Computed values

We ran r2SCAN on ScRhSi2 (Pnma) and found that its formation energy with respect to competing phases is -33 meV per atom and its electronic DOS g(EF) is 0.17 per eV per atom. We ran r²SCAN+rVV10 on PbAl₂Te₄ (#66) and found that its density is 5.69 g/cm³, its formation energy with respect to competing phases is 16 meV per atom and its crystal binding energy relative to isolated atoms is 3.46 eV/atom. We ran r2SCAN on Mn₃Al (#139) and found that its maximum local moment m_max is 3.61 μ_B, its magnetisation μ0M is 0.44 T, its absolute value of the spin polarization at EF is 79 % and its ferromagnetic stabilization energy relative to the lowest competing magnetic order is -146 meV per magnetic atom. We ran HSE06 on Cs₂TlCuF₆ (#225) and found that its total magnetic moment per atom is 0.0 μB per atom. We ran HSE06 on Li₂Al₂SeSCl₄ (#9) and found that its theoretical minimum direct band gap is 5.47 eV. When PbF₂ (#225) is calculated with r²SCAN's harmonic phonons, the fixed-lattice zero-point renormalisation (ZPR) of the bandgap using r2SCAN phonons is -835 meV and the band gap renormalization at 300 K (fixed lattice, r2SCAN phonons) is -1250 meV. When PbMnO(BO3) (Pnma) is calculated with PBEsol, the formation energy from the elements is -1.8 eV/atom. When pyrite-type PbO₂ is calculated with PBE, the shear modulus is 53 GPa and the elastic modulus is 141 GPa. When LiMgF3 (Imm2) is calculated with r2SCAN, the total magnetic moment per atom is 0.0 μB per atom. When Ni₂TeO₆ (#149) is calculated with r²SCAN+U, the cell volume per atom is 12 Å3/atom. We ran HSE06 on RbAuS (Cmcm) and found that its theoretical minimum direct band gap is 3.13 eV. We ran a Pourbaix diagram (r²SCAN+U, with tabulated energies of ions and oxides) on rhombohedral LaNiO₃ and found that its worst-case fractional loss of atoms except O and H by dissolution or volatilisation at pH 14 for potentials from 0.6 to 1.5 V is 50 %, its V(O-containing solid products)/V(parent) at maximum ΔG_pbx over 0.6 to 1.5 V, pH 14 is 1.3 and its maximum Pourbaix decomposition energy at pH 14 from 0.6 to 1.5 V is 0.19 eV/atom. When Sc₂FeH₂ (#139) is calculated with r2SCAN, the density is 3.94 g/cm³, the formation energy with respect to competing phases is 156 meV per atom, the crystal binding energy relative to isolated atoms is 3.82 eV/atom and the electronic DOS g(EF) is 0.73 per eV per atom. When RbTlS (#194) is calculated with r2SCAN, the density is 5.85 g/cm³, the formation energy with respect to competing phases is 142 meV per atom and the crystal binding energy relative to isolated atoms is 2.67 eV/atom. We ran r²SCAN+U on Ba₃Co₃O₈ (#15) and found that its formation energy from the elements is -2.0 eV/atom. We ran r2SCAN on ZrPS (#129) and found that its density is 5.02 g/cm³, its formation energy with respect to competing phases is 67 meV per atom, its crystal binding energy relative to isolated atoms is 5.42 eV/atom and its electronic DOS g(EF) is 0.32 per eV per atom. When Cs₄ICl₃ (#123) is calculated with r²SCAN+rVV10, the total magnetic moment per atom is 0.0 μB per atom. We ran r2SCAN on Y₂NiSi₂ (#12) and found that its maximum local moment m_max is 0.18 μ_B, its magnetisation μ0M is 0.08 T, its absolute value of the spin polarization at EF is 35 % and its ferromagnetic stabilization energy relative to the lowest competing magnetic order is 3 meV per magnetic atom. We ran r²SCAN linear response on TiOBr (Pmmn) and found that its linear-response magnon bandwidth W is 61 meV, its linear-response Curie–Weiss temperature ΘCW is -73 K and its mean-field T_N from linear-response exchange constants is 103 K. When Rb3NaO2 (Ibam) is calculated with PBE, the formation energy from the elements is -0.9 eV/atom. When BeWO₄ (#2) is calculated with HSE06, the formation energy from the elements is -2.3 eV/atom. We ran r2SCAN on NaNiGe (I-42m) and found that its density is 4.98 g/cm³, its formation energy with respect to competing phases is 103 meV per atom, its crystal binding energy relative to isolated atoms is 3.34 eV/atom and its electronic DOS g(EF) is 0.47 per eV per atom. We ran rev-vdW-DF2 on TeBr₂ (#14) and found that its cell volume per atom is 33 Å3/atom. When RbAgBr₄ (#14) is calculated with r²SCAN+rVV10, the theoretical minimum direct band gap is 1.00 eV. When Hf₂FeCo₃Si₄ (#115) is calculated with r2SCAN, the total magnetic moment per atom is 0.0 μB per atom. We ran r²SCAN+U on Sr₃FeOsO₇ (#107) and found that its density is 6.46 g/cm³. We ran r2SCAN on elpasolite Rb₂NaFeF₆ and found that its density is 4.02 g/cm³, its formation energy with respect to competing phases is -47 meV per atom and its crystal binding energy relative to isolated atoms is 4.21 eV/atom. We ran r2SCAN on SrCaAu₂P₂ (#194) and found that its total magnetic moment per atom is 0.0 μB per atom. When NaCaYF₆ (#149) is calculated with HSE06, the theoretical minimum direct band gap is 9.16 eV. When BaPtSi₃ (#107) is calculated with r²SCAN+rVV10, the total magnetic moment per atom is 0.0 μB per atom. We ran r2SCAN on TaZn (#227) and found that its formation energy from the elements is 0.0 eV/atom. We ran r2SCAN on LaIr₃B₂ (#191) and found that its density is 14.69 g/cm³, its formation energy with respect to competing phases is 41 meV per atom, its crystal binding energy relative to isolated atoms is 6.99 eV/atom and its electronic DOS g(EF) is 0.32 per eV per atom.